HSE06 run on Mg2SeTe (space group R3m), -3.6% biaxial strain in the (0001) plane finished: theoretical Eg^dir = 2.422 eV, strain energy per atom = 19.76 meV/atom, mean in-plane normal stress in the tension-positive convention = -3.022 GPa
mBEEF run on AgMoZr₂ (space group P4/mmm) finished: ΔEf = -0.14 eV atom⁻¹
PBEsol+DMFT run on GeMn₃ (space group I4/mmm) (remark: not the ground state) finished: theoretical E_gap = 0.00 eV [lab value: GeMn3 (phase not stated): band gap 0 eV (a metal, no gap)]
GAM run on BaAu2SnTe4 (space group I222) (remark: doubtful: it relaxed to a cell whose proportions differ from the given one's by over 8%; without LO-TO splitting) finished: top zone-centre optical mode = 168 cm-1
rMGGAC run on CdO₄Zn₃ (space group R3m), on the lattice of MgZn3O4 finished: theoretical Eg^dir = 0.547 eV [lab value: CdO4Zn3 (alloy, P63mc): band gap 2.46 eV (film, near-band-edge luminescence)]
GGA-PBEsol run on scheelite-type calcium wolframate, at 6 GPa finished: lowest q = 0 optical phonon frequency ν_opt (minus sign if imaginary) = 72.69 cm-1
GGA-PBEsol run on β-dialuminium titanium pentaoxide (space group Cmcm), +1% uniaxial strain along [001] finished: lowest q = 0 optical phonon frequency ν_opt (minus sign if imaginary) = 159.8 cm-1, mean clamped-ion dielectric constant = 4.160, n_avg (long-wavelength limit, mean over directions) = 2.040 [lab value: unstrained Al2TiO5 (orthorhombic, Cmcm): refractive index 1.98 (at 589 nm, least principal value)]
r2SCAN+rVV10 run on HfS₂Se₄Sn₂ (space group P3m1) finished: mass density = 5.913 g/cm3, mean distance to the closest neighbouring atom = 2.651 angstrom, unit-cell parameter a = 3.747 angstrom, c = 18.38 angstrom, average of the 6 shortest interatomic distances from the Hf site = 2.668 angstrom
LDA run on AlIrMo₆ (space group Pm-3) finished: mean atomic volume = 14.7 A^3/atom
r²SCAN run on Al₃InPSb₃ (space group R3m) finished: CBM effective mass = 0.11 m_e
r²SCAN run on AgAu₆LiZn₄ (space group I4/mmm) (remark: doubtful: the k-mesh, or the interpolation on it, may be too coarse) finished: unit-cell parameter a = 4.377 angstrom, c = 19.97 angstrom
r²SCAN run on wolframite-type scandium orthotantalate (space group P2/c) finished: lowest q = 0 optical phonon frequency ν_opt (minus sign if imaginary) = 115.6 cm-1, mean clamped-ion dielectric constant = 4.662, n_avg (long-wavelength limit, mean over directions) = 2.159